compound & symmetry & system & theory & theoretical band gap E_g [eV] & experimental value \\
\hline
K2MgH3F & No. 71 & ε_biax = +2% in the (001) plane & HSE06 & 4.63 & - \\
BeMg3SeS3 & Cm & - & HSE06 & 3.94 & - \\
ordered In0.5Al0.5P & No. 156 & - & QSGW & 2.44 & In0.5Al0.5P (alloy, F-43m): smallest direct gap 2.69 eV (film, 5 K) \\
Li2TlGaTe4 & I-4 & - & HSE06 & 1.68 & - \\
In3Al3P2Sb4 & No. 156 & at 1.5 GPa & r2SCAN+D3(BJ) & 0.00 & - \\
TiGeSi & Cmmm & - & WC & 0.00 & - \\
Zn2Cd3In2S8 & No. 22 & - & r2SCAN0 & 3.16 & - \\
Hf2GaSb3 & No. 115 & - & HSE06 & 0.00 & - \\
Be4SeO7 & No. 216 & - & GW (G₀W₀@HSE06) & 3.34 & - \\
ordered CdS0.25Se0.5Te0.25 & No. 38 & - & BEEF-vdW & 0.17 & - \\
Ag3SbO4 & No. 218 & - & WC & 0.00 & - \\
Pb2CdSnTe4 & P4mm & - & LDA & 0.00 & - \\